DFT results

Compound; Space group; Theory; Computed smallest direct gap [eV]; lab value
hexagonal Al4SiC4; -; r²SCAN+D3(BJ)-ATM; 2.162; smallest direct gap 3.2 eV (hexagonal wurtzite-type Al4SiC4, phase modulated spectroscopic ellipsometry)
Na4CuI5; Immm; HSE06; 3.174; -
zinc oxide; P3m1; r²SCAN+D3(BJ); 1.171; ZnO (hexagonal, P63mc): band gap 3.3 eV
Ga5AlN6; P3m1; HSE06; 3.269; -